formula	symmetry	system	theory	average volume per atom [Å^3/atom]	observed
WMoSe4	P21/m, #11	-	PBE+D3(BJ)	20.3	-
V2Cl	C222, #21	-	r2SCAN	15.0	-
Ni2MnIn	P4/mmm	-	SevenNet-0 (machine-learned potential)	14.1	Ni2MnIn (Fm-3m): volume 13.96 Å³/atom (diffraction)
HfMoN2	P-6m2, #187	-	rev-vdW-DF2	11.0	-
Cu2CaSnSe4	I-42m, #121	-	MACE-MPA-0 (machine-learned potential)	26.4	-
D03 triiron silicide	-	at 10 GPa	PET-OMat-S (machine-learned potential)	10.4	Fe3Si (Fm-3m) at ambient pressure: volume 11.24 Å³/atom (diffraction)
Sn5Si3	P3m1	-	MACE-MPA-0 (machine-learned potential)	29.4	-
Mg3ZnSi2O8	R-3m, #166	+0.8% biaxial strain in the (0001) plane	PBE	9.9	-